## Be2PbRb2F8 (R-3m)
r2SCAN shifted to the HSE06 gap with spin–orbit coupling results
n(0): 1.54
electronic part of the relative permittivity (ε_el): 2.38
refractive index at a wavelength of 589 nm: 1.56
long-wavelength Δn: 0.011
birefringence at 589 nm: 0.011
Abbe value: 56

## GaLaSrO4 (Cmcm)
r2SCAN shifted to the HSE06 gap results
n(0): 1.98
electronic part of the relative permittivity (ε_el): 3.92
refractive index at a wavelength of 589 nm: 2.01
long-wavelength Δn: 0.048
birefringence at 589 nm: 0.050
Abbe value: 41
experiment: GaLaSrO4 (tetragonal, I4/mmm): electronic permittivity = 4.02 (along c, infrared reflectance); GaLaSrO4 (alloy, I4/mmm): refractive index = 2.0189 (in the basal plane, ellipsometry at 488 nm)

## PbCdK2 (Cmcm)
r2SCAN shifted to the HSE06 gap results
n(0): 3.80
electronic part of the relative permittivity (ε_el): 14.4
refractive index at a wavelength of 589 nm: 2.81
long-wavelength Δn: 0.921
birefringence at 589 nm: 1.050
lowest photon energy with direct absorption coefficient α_dir ≥ 1 μm⁻¹: 0.46 eV

## ThTlLiS3 (Cmcm)
r2SCAN+rVV10 shifted to the HSE06 gap results
n(0): 2.47
electronic part of the relative permittivity (ε_el): 6.09
refractive index at a wavelength of 589 nm: 2.63
long-wavelength Δn: 0.116
birefringence at 589 nm: 0.137
Abbe value: 12